Calculated properties

Task: estimate the LDA result for monoclinic NbTaTiN3 in C2/c.
Answer: volume 10.0 Å³/atom

In the lab, WO3 (P21/c) shows a band gap of 2.6 eV.
Task: estimate the rSCAN result for tetragonal WO3 in P-421m.
Answer: computed band gap 1.22 eV

Task: estimate the PBEsol result for monoclinic Al3Ga3NP5 in Cm (+3% uniaxial strain parallel to [010]) (remark: doubtful: the gap is so narrow that the bands may be crossed or inverted).
Answer: computed band gap 0.05 eV

Q: What does PBEsol give for In2RuFeO6 in R3?
A: The net magnetic moment is 0.35 μB/atom.

Q: What does SevenNet-l3i5 (machine-learned potential) give for hexagonal CuK5Se3 in P-62m?
A: The volume is 35.6 Å³/atom.

Measurements on Al2BaB2O7 (R32) find an optical gap of 6.19 eV.
Q: What does PBE0@PBE give for rhombohedral Al2BaB2O7 in R32?
A: The computed smallest direct gap is 7.251 eV.

Q: What does PBE give for rhombohedral TaTiCSi in R3m?
A: The formation energy is -0.59 eV/atom.

Q: What does GFN1-xTB (tight binding) give for rhombohedral GeSi9 in R3m?
A: The volume is 22.2 Å³/atom.

Task: estimate the SevenNet-l3i5 (machine-learned potential) result for trigonal Al2NP in P3m1 (under biaxial strain of +0.5% in the (0001) plane).
Answer: lowest optical phonon at the zone centre (negative if imaginary) 143.8 cm⁻¹

Q: What does PBE+D3(BJ) give for W4Se5Te3 in P3m1 (-3.6% biaxial strain in the (0001) plane, other dimensions held) (remark: doubtful)?
A: The hole mass (harmonic mean over directions) is 1.996 m_e and the energy relative to the unstrained cell is 40.21 meV/atom.

Q: What does PBEsol give for an ultrathin sheet of ZrLaBr2 (both in-plane lattice constants changed by +2.4%) (remark: doubtful)?
A: The work function is 4.29 eV.

Q: What does PET-OMat-S (machine-learned potential) give for monoclinic Pd2TeSe3 in P21 (+1% uniaxial strain parallel to [001])?
A: The volume is 21.8 Å³/atom.

Task: estimate the PET-OMAD-S (machine-learned potential) result for Sc3Al2BN6 in P3m1 (remark: without LO-TO splitting).
Answer: highest zone-center phonon frequency 1170 cm-1

Q: What does LDA give for tetragonal WSe3 in P4/ncc (remark: doubtful: it includes the strain energy of another functional's geometry)?
A: The formation energy is -0.04 eV/atom.

Q: What does r2SCAN+rVV10 give for rhombohedral Ni2As2S3Se3 in R3?
A: The computed band gap is 0.00 eV.

Q: What does rVV10 give for hexagonal GaKSSe in P-6m2?
A: The computed band gap is 0.00 eV.

Q: What does PBE give for orthorhombic Zr2Ag in Cmcm?
A: The density is 7.644 g/cm³, the mean distance to the nearest neighbour is 3.035 Å, the lattice constant a is 4.270 Å, the lattice constant b is 13.64 Å and the lattice constant c is 4.332 Å.

Q: What does GW (G0W0@PBE) give for In2GaYN4 in Pm?
A: The computed band gap is 1.16 eV.

Q: What does PBE+D3(BJ) give for orthorhombic BrF3 in Cmc21?
A: The mean electron effective mass is 1.48 m_e.

Task: estimate the MS2 result for hexagonal MoAsF in P-6m2.
Answer: computed band gap 0.00 eV

Task: estimate the r2SCAN+D3(BJ)-ATM result for InAlMgO4 in R3m.
Answer: hole mass (harmonic mean over directions) 2.660 m_e

Q: What does EAM (force field) give for orthorhombic MoTa in Cmmm (under biaxial strain of +2.25% in the (100) plane)?
A: The volume is 17.0 Å³/atom.

Q: What does PBE give for rhombohedral FeRuBi2O6 in R3 (under biaxial strain of +1% in the (0001) plane)?
A: The net magnetic moment is 0.38 μB/atom.

Q: What does PBEsol give for NbCrAlC in P-6m2?
A: The density of states within about 0.2 eV of the Fermi level is 0.654 states/eV per atom.